Computed values

- rock salt potassium bromide: HSEsol formation enthalpy -1.89 eV/atom; vs experiment: formation enthalpy -393.8 kJ/mol, or -2.0407 eV/atom (single crystal, 298.15 K, solution calorimetry)
- monoclinic In2Na2SiS6 (Cc, No. 9): vdW-DF2 formation enthalpy -0.94 eV/atom
- orthorhombic divanadium carbide (Pbcn, No. 60): HSE06+D3 formation enthalpy -0.61 eV/atom; vs experiment: V2C (phase not stated): formation enthalpy -147.5 kJ/mol (298 K)
- monoclinic lanthanum phosphate: B3LYP formation enthalpy -3.27 eV/atom; vs experiment: formation enthalpy -1994 kJ/mol (powder, 298 K, oxide melt solution calorimetry)
- CdI2-type magnesium iodide (P-3m1, No. 164): r2SCAN meta-GGA formation enthalpy -1.24 eV/atom; vs experiment: formation enthalpy -86 kcal/mol (298 K)
- tetragonal K2CeP2O8 (I41/amd, No. 141): SCAN formation enthalpy -2.83 eV/atom
- calcite-type zinc carbonate: MS2 formation enthalpy -1.40 eV/atom; vs experiment: formation enthalpy -812.78 kJ/mol (298.15 K)
- pyrite-type osmium disulfide: SCAN formation enthalpy -0.43 eV/atom; vs experiment: formation enthalpy -0.50447 eV/atom (298 K)
- hexagonal Ga3SmK3B12S12I (P6322, No. 182): PBE+D3 formation enthalpy -0.83 eV/atom
- LiClO4 (Pnma): optB88-vdW formation enthalpy -0.65 eV/atom; vs experiment: formation enthalpy -381 kJ/mol (298.15 K, evaluated thermochemical table)
- La3Te4 (I-43d): r2SCAN+rVV10, corrected for spin-orbit coupling formation enthalpy -1.86 eV/atom
- Yb2CdS4 (Fd-3m): HSEsol formation enthalpy -1.67 eV/atom
- vysotskite (PdS) (P42/m): PBE+D3 formation enthalpy -0.41 eV/atom; vs experiment: formation enthalpy -75 kJ/mol
- orthorhombic ZrGeTe4 (Cmc21, No. 36): DFT-LDA formation enthalpy -0.52 eV/atom
- Ce3Ga3Ge2O10S3 (P-62c): revPBE+D3 formation enthalpy -2.06 eV/atom
- Mn2SiO4 (Pnma): SCAN formation enthalpy -2.39 eV/atom; vs experiment: formation enthalpy -1730.5 kJ/mol, or -2.5622 eV/atom (298 K)